Simulation summary

When ordered Hf0.25Zr0.75O2 in P-4m2 is calculated with rSCAN, the calculated band gap is 4.7 eV.
We ran GLLB-SC on YAgS2 in R-3m (on the lattice of KYS2) and found that its hole mass (harmonic mean over directions) is 0.613 m_e.
We ran r2SCAN meta-GGA on NiPdPtSi6 in Imm2 and found that its density of states within about 0.2 eV of the Fermi level is 0.268 states/eV per atom.
When SnSe2 in P63mc (on the lattice of SnS2) is calculated with PBE+D3(BJ), the elastic constant C44 is 22.09 GPa.
When Cr3P in I-4 is calculated with DFT-LDA (remark: doubtful: the average over energy may be far from the value at the Fermi level itself, and can even change the other way), the density of states within about 0.4 eV of the Fermi level is 1.022 states/eV per atom.
We ran CHGNet 0.3.0 (machine-learned potential) on MoTa4C5 in R-3m (-0.75% biaxial strain in the (10-10) plane) and found that its energy relative to the unstrained cell is 0.945 meV/atom and its mean in-plane stress, positive in tension is -1.812 GPa.
We ran r2SCAN+rVV10 on NiPtZr2Ge2 in P-4m2 (on the lattice of Ti2PtNiGe2) and found that its hole mass (harmonic mean over directions) is 0.473 m_e.
We ran r2SCAN meta-GGA on RbYCrO4 in P4/nmm and found that its largest spin moment on one atom is 1.980 μB.
When W2MoReS8 in P-6m2 (at 1.5 GPa) is calculated with DFT-LDA, the density of states within about 0.4 eV of the Fermi level is 0.297 states/eV per atom.
When Ga3In5Se6S2 in P3m1 (+1.6% uniaxial strain along [0001]) is calculated with HSE06@PBE, the calculated smallest direct gap is 1.279 eV.
When Ga3PAs2 in P3m1 is calculated with revPBE, the volume is 24 Å³ per atom.
When ZnSe in P63mc (on the lattice of ZnS) is calculated with DFT-LDA, the bulk modulus is 136 GPa. When unstrained ZnSe (F-43m) is measured, the bulk modulus is 61.8 GPa.
When ordered Si0.25Ge0.75O2 in P3m1 is calculated with DFT (PBE), the volume is 21 Å³ per atom.
We ran DFT (PBE) on CoB in Pnma (remark: doubtful) and found that its density of states within about 0.2 eV of the Fermi level is 0.217 states/eV per atom.
When a nanosheet of TeMoO6 is calculated with DFT (PBEsol) (remark: doubtful), the ionization potential is 8.0 eV.
When a nanosheet of ReNbS4 (+0.8% biaxial strain in its plane) is calculated with HSE06@PBE, the calculated band gap is 1.6 eV.
We ran MACE-MPA-0 (machine-learned potential) on Na2SO in P31m and found that its shear modulus (Hill average) is 15.24 GPa, its Young's modulus (Hill average) is 40.55 GPa, its elastic constant C11 is 58.80 GPa, its elastic constant C12 is 26.64 GPa, its elastic constant C13 is 25.80 GPa and its elastic constant C33 is 90.43 GPa.
We ran MACE-MPA-0 (machine-learned potential) on cuprite (Cu2O) (-1.2% biaxial strain in the (110) plane) and found that its lowest optical phonon at the zone centre (negative if imaginary) is 52.80 cm⁻¹.
We ran HSE03 on 1T-HfSe2 in P-3m1 and found that its calculated smallest direct gap is 1.976 eV. In experiments on it, the smallest direct gap is 2.02 eV (1T, reflectivity).
We ran r2SCAN meta-GGA on ordered W0.25Mo0.75Te2 in Pm (-1.5% biaxial strain in the (001) plane) and found that its density of states within about 0.4 eV of the Fermi level is 0.292 states/eV per atom.
We ran MACE-MPA-0 (machine-learned potential) on Cu2InScO4 in P-3m1 (on the lattice of Cu2InAlO4) (remark: without LO-TO splitting) and found that its top optical phonon is 763 cm⁻¹.
We ran DFT (PBEsol) on ordered Mg0.4Zn0.6O in R3m (-2.25% biaxial strain in the (11-20) plane) and found that its calculated band gap is 1.2 eV. As measured, Mg0.4Zn0.6O (alloy, wurtzite, P63mc) has an optical gap of 4.35 eV (film, 298 K, direct-gap plot, excitonic edge, barrier layer, optical transmittance).
We ran GFN1-xTB (tight binding) on ordered Ge0.2Si0.8C in I-4m2 (+2.4% uniaxial strain along [110]) and found that its mean electron mass is 0.42 electron masses.
We ran DFT-LDA on BiLi6As in P4/mmm and found that its lowest optical phonon at the zone centre (negative if imaginary) is 61.88 cm⁻¹.
We ran DFT-LDA on GeSi2O6 in C222 (+1.5% uniaxial strain along [001]) and found that its volume is 14 Å³ per atom.
We ran PET-OMAD-S+D3(BJ) (machine-learned potential) on SrHfSb2Te2 in P4mm (-2.25% biaxial strain in the (100) plane, other dimensions held) (remark: without LO-TO splitting) and found that its top optical phonon is 182 cm⁻¹.
When AlB5As6 in Pm is calculated with PET-OMAD-S (machine-learned potential) (remark: doubtful: it includes the strain energy of another functional's geometry), the energy of formation is 0.0 eV per atom.
We ran DFT (PBEsol) on ordered Pb3P0.5As1.5 in R-3m (remark: without LO-TO splitting) and found that its top optical phonon is 175 cm⁻¹.
We ran DFT (PBE) on A15 SnTa3 (remark: doubtful: it includes the strain energy of another functional's geometry) and found that its energy of formation is 0.0 eV per atom.
When akimotoite (MgSiO3) in R-3 (-1.5% biaxial strain in the (0001) plane) is calculated with WC, the calculated smallest direct gap is 6.606 eV. In experiments on unstrained MgSiO3 (enstatite, Pbca), the band gap is 8.8 eV (300 K, normal-incidence specular reflectance).
We ran DFT (PBE) on a nanosheet of BiAsSe2Te (+2% biaxial strain in its plane) (remark: doubtful) and found that its electron affinity is 5.2 eV.
We ran DFT (PBEsol) on Hf2PbSrO6 in P4/mmm (remark: doubtful) and found that its hole mass (harmonic mean over directions) is 1.504 m_e.